Simulation summary

GGA-PBEsol gives neutral antisite iridium on the silicon sublattice (Ir$_\text{Si}$) (5-fold site) in LaIrSi$_3$ [#107] (25-site supercell, all Δμ = 0 relative to the elemental phases) a defect formation energy of -0.04 eV.
PET-MAD-S 1.6 (machine-learned potential) predicts that zinc-blende Si$_{0.5}$Ge$_{0.5}$ has a bulk modulus of 78 GPa.
rev-vdW-DF2 predicts that a sheet of GeTe3S [Cm] (2 layers) (remark: doubtful) has a work function of 5.16 eV.
MACE-MPA-0 (machine-learned potential) gives the B27 titanium monosilicide (010) surface (5.4 Å thick film) a surface energy of 1.91 J/m².
r²SCAN gives a (111) slab of strontium fluoride (SrF$_2$) (around 10 angstroms thick, outermost fluorine swapped out for hydrogen) a computed smallest direct gap of 5.250 eV.
GGA-PBEsol gives Se substituting for Cl in CsRbCl2 [P4/mmm] (1 in 16) a substitution energy of 3.32 eV.
DFT-LDA predicts that BC8 germanium has a lattice constant a of 6.883 Å, a density of 5.918 g/cm³, a mean distance to the nearest neighbour of 2.433 Å and a shortest distance between two atoms other than H of 2.433 Å. In the lab, Ge (Ia-3) shows a = 6.932 Å (BC8, 298 K, metastable, recovered from high pressure, powder X-ray diffraction) and a density of 5846 kg/m³ (δ, cubic, metastable, decompressed from high pressure).
PBE+D3(BJ) predicts that a chlorine-for-selenium substitution (Cl$_\text{Se}$) in MoSSe [#187] (1/8 substitution) has a substitution energy of 0.58 eV.
PET-MAD-S 1.6+D3(BJ) (machine-learned potential) predicts that Se$_2$S [#5] (remark: doubtful: it relaxed to a cell whose proportions differ from the given one's by over 8%) has an energy of mixing from S and Se in the P3121 structure of 25.78 meV/atom.
PET-OMat-S (machine-learned potential) predicts that an iodine-for-tellurium substitution (I$_\text{Te}$) (site 4 of 5) in As$_3$SbSeTe$_5$ [#1] (1/15 substitution) (remark: doubtful: it relaxed to a cell whose proportions differ from the given one's by over 8%) has a substitution energy of -0.28 eV.
PBEsol+D3(BJ) gives a 2D sheet of Bi$_3$SbTe$_6$ [#8] (2-layer stack) (remark: doubtful) an ionization potential of 5.04 eV.
LDA+U predicts that the zinc-blende ZnSe (110) surface (4.1 Å thick film) has an ionization potential of 6.23 eV. As measured, it has an ionisation energy of 6.82 eV ((110) face).
r2SCAN+D3(BJ) gives Bi2InSbTe6 [Cm] a computed smallest direct gap of 0.747 eV.
r²SCAN predicts that the (010) surface of YSc2InAlN5 [Imm2] (9.2 Å film) has an ionization potential of 3.92 eV.
r²SCAN gives a neutral missing chromium atom (v$_\text{Cr}$) in CrNb$_3$S$_6$ [#182] (simulation box of 40 atoms) a density of states within about 0.4 eV of the Fermi level of 0.258 states/eV per atom, a spin polarisation near the Fermi level of 38.15 %, a net spin moment of the cell of 7.545 μB and a largest spin moment on one atom of 2.645 μB.
SevenNet-0 (machine-learned potential) gives the ordered TaGa$_{0.5}$Al$_{0.5}$ (110) surface [#47] (4.6 Å thick film) a surface energy of 1.58 J/m².